Calculated properties

1. HfSnO4(0 1 0) slab in Amm2: r²SCAN E_vac − E_VBM 7.52 eV
2. BaTiN2(0 1 0) slab in Cmce: r²SCAN E_vac − E_VBM 2.00 eV
3. ThSiS4(1 0 0) slab in I41/amd: r²SCAN E_vac − E_VBM 6.33 eV
4. LiCuZnTe2(1 1 4) slab in P-4m2: r²SCAN E_vac − E_VBM 4.41 eV
5. Sr2Th3Si3C(0001) slab in P63/mcm: r²SCAN E_vac − E_VBM 2.54 eV
6. CuGeSbTe in P-421m, (001) surface: r²SCAN+rVV10 E_vac − E_VBM 5.01 eV
7. monoclinic hafnium oxide(1 1 -1) slab: r²SCAN E_vac − E_VBM 6.83 eV
8. Cs2Sc4O7(0 1 0) slab in P21/c: r²SCAN E_vac − E_VBM 2.67 eV
9. T′-praseodymium cuprate(1 0 3) slab in I4/mmm: r²SCAN+U+rVV10 (remark: 4f levels left out) E_vac − E_VBM 5.62 eV
10. Bi4TeSe5(0 0 1) slab in P2/m: r²SCAN+rVV10 E_vac − E_VBM 5.88 eV
11. pyrochlore Er2Pd2O7(1 1 0) slab: r²SCAN (remark: 4f levels left out) E_vac − E_VBM 3.94 eV
12. La3Sb2N(0 1 3) slab in Pnma: r²SCAN+rVV10 E_vac − E_VBM 3.79 eV
13. Sn2O(SO4) (tin(II) oxysulfate) in P-421c, (1 1 0) facet: r²SCAN E_vac − E_VBM 7.06 eV
14. Fe2O3 (ferric oxide) in Pbcn, (1 1 0) facet: r²SCAN E_vac − E_VBM 7.02 eV [measured: Fe2O3 (hematite (alpha, corundum type), R-3c): ionisation energy 6.6 eV (film, photoelectron spectroscopy)]
15. Ca3V2O8 (calcium orthovanadate) in R-3m, (11-23) facet: r²SCAN+rVV10 E_vac − E_VBM 6.63 eV
16. Pb2ZrO6 in P42/mnm, (110) surface: r²SCAN E_vac − E_VBM 7.38 eV
17. Al3F11(0 1 0) slab in C2/c: r²SCAN E_vac − E_VBM 10.48 eV
18. Ba3Lu2O6(0 0 1) slab in I4/mmm: r²SCAN E_vac − E_VBM 4.18 eV
19. La3Bi5O12(1 1 0) slab in I-43m: r²SCAN E_vac − E_VBM 4.82 eV
20. jadeite (NaAlSi2O6), (1 1 0) facet: r²SCAN E_vac − E_VBM 7.81 eV
21. LiPb3SiS4Br3(10-10) slab in P63: r²SCAN E_vac − E_VBM 6.13 eV
22. Na6Bi2O(1 1 1) slab in C2/c: r²SCAN+rVV10 E_vac − E_VBM 2.74 eV
23. Ba2NiH4(0 0 1) slab in Pnma, treated as non-magnetic: r²SCAN+rVV10 E_vac − E_VBM 1.96 eV
24. CaSc2O4 (calcium scandate) in Cmcm, (1 3 0) facet: r²SCAN E_vac − E_VBM 4.88 eV
25. BaNd2PdO5(1 0 1) slab in P4/mbm: r²SCAN+rVV10 (remark: 4f levels left out) E_vac − E_VBM 4.07 eV
26. monoclinic lanthanum tantalate(1 0 0) slab in P21/c: r²SCAN E_vac − E_VBM 6.26 eV
27. Ni(NO3)2 in R-3, (0001) surface: r²SCAN+U+rVV10 E_vac − E_VBM 7.39 eV
28. Ba3Sr3Bi2N2(10-10) slab in P63/mmc: r²SCAN+rVV10 E_vac − E_VBM 3.09 eV
29. Ca3Mg5F16(3 1 -1) slab in P21/c: r²SCAN+rVV10 E_vac − E_VBM 8.42 eV
30. Hf2Ta4Os2Rh5Sb5Te2(0 0 1) slab in C2: r²SCAN E_vac − E_VBM 4.09 eV
31. MgCdS2(1 1 0) slab in I-42d: r²SCAN E_vac − E_VBM 6.61 eV
32. ScRhTe in P63mc, (11-20) surface: r²SCAN E_vac − E_VBM 3.72 eV